Simulation summary

According to PBEsol, tetragonal Hf2Co (space group I4/mcm, #140) (on the lattice of Ta2Co) has a bulk elastic modulus of 228 GPa.

At the PET-MAD-S 1.6 (machine-learned potential) level, La2Rh2PdGa3 (space group Amm2) shows a bulk elastic modulus of 85 GPa.

At the PET-OMat-S (machine-learned potential) level, orthorhombic Hf2ZrPd4Ge2Si2 (space group Immm, #71) (on the lattice of Hf2ZrNi4Ge2Si2) shows a bulk elastic modulus of 286 GPa.

According to PET-OMat-S (machine-learned potential), SrLuFe2O5 (space group P4/mmm) has a bulk elastic modulus of 120 GPa.

According to HSE06, tetragonal V3Pd2Pt (space group P4/mmm, #123) has a bulk elastic modulus of 238 GPa.

According to rVV10, hexagonal Ca4PdCuZn2 (space group P-6m2, #187) has a bulk elastic modulus of 30 GPa.

At the PBEsol level, Y3ScAl4O12 (space group Pm) shows a bulk elastic modulus of 207 GPa.

At the PET-OMat-S (machine-learned potential) level, tetragonal Zr5Ru4In (space group P4/mmm, #123) shows a bulk elastic modulus of 129 GPa.

At the MACE-MPA-0 (machine-learned potential) level, orthorhombic Sc5TiZn6 (space group Immm, #71) shows a bulk elastic modulus of 64 GPa.

At the PBEsol level, TiTaFeCo (space group F-43m) shows a bulk elastic modulus of 214 GPa.

According to PBEsol, monoclinic Na2LaYSe4 (space group P2/m, #10) has a bulk elastic modulus of 39 GPa.

At the MACE-MPA-0 (machine-learned potential) level, hexagonal Zr4C2PSe (space group P-6m2, #187) shows a bulk elastic modulus of 159 GPa.

According to vdW-DF2, TiSn2PtSe8 (space group P2/m) has a bulk elastic modulus of 28 GPa.

At the PET-OMAD-S (machine-learned potential) level, cubic PdTe (space group Fm-3m, #225) shows a bulk elastic modulus of 109 GPa.

According to MACE-MPA-0 (machine-learned potential), rhombohedral WSi4C5 (space group R3m, #160) has a bulk elastic modulus of 208 GPa.

At the PET-OMat-S (machine-learned potential) level, hexagonal ZnS shows a bulk elastic modulus of 73 GPa. Measurements on it find a bulk modulus of 76.4 GPa (single crystal).

At the Stillinger-Weber (force field) level, trigonal Zn4Hg2S5Se (space group P3m1, #156) shows a bulk elastic modulus of 81 GPa.

At the SevenNet-0+D3(BJ) (machine-learned potential) level, orthorhombic Ba2HfOS3 (space group Immm, #71) shows a bulk elastic modulus of 76 GPa.

According to PBEsol, rhombohedral Fe2RuB3 (space group R32, #155) has a bulk elastic modulus of 315 GPa.

According to HSE06, orthorhombic YZn4Ga2 (space group Cmmm, #65) (at 5 GPa) has a bulk elastic modulus of 98 GPa.

At the PBEsol level, tetragonal Nb8Ag (space group I4/mmm, #139) shows a bulk elastic modulus of 179 GPa.

At the PET-OMAD-S (machine-learned potential) level, tetragonal AlSi4Mo5 (space group P4/mmm, #123) shows a bulk elastic modulus of 198 GPa.

According to PET-OMat-S (machine-learned potential), rhombohedral MgMnIn4Se8 (space group R3m, #160) (remark: not the ground state) has a bulk elastic modulus of 50 GPa.

According to HSE06, tetragonal La2Pd4P3 (space group I-4m2, #119) has a bulk elastic modulus of 129 GPa.

At the MACE-MPA-0 (machine-learned potential) level, monoclinic Sc2CoNiO6 (space group P2_1/c, #14) shows a bulk elastic modulus of 164 GPa.

According to PBEsol, monoclinic FePS (space group P2_1/c, #14) has a bulk elastic modulus of 185 GPa.

At the PET-MAD-S 1.6 (machine-learned potential) level, tetragonal LaAgBiF (space group P4/nmm, #129) shows a bulk elastic modulus of 69 GPa.

According to r²SCAN, tetragonal Sc2Ir4SnGe (space group P4/nmm, #129) has a bulk elastic modulus of 206 GPa.

At the PBEsol level, rhombohedral CsRb2Au3Sb2 (space group R-3m, #166) shows a bulk elastic modulus of 20 GPa.

At the rVV10 level, triclinic C12H10Cl2ZnN2O4 (space group P-1, #2) shows a bulk elastic modulus of 22 GPa.

At the SevenNet-l3i5 (machine-learned potential) level, trigonal NiAgB2F8 (space group P-3m1, #164) shows a bulk elastic modulus of 16 GPa.

At the SevenNet-l3i5 (machine-learned potential) level, rhombohedral Fe2Co2Ni (space group R3m, #160) shows a bulk elastic modulus of 153 GPa.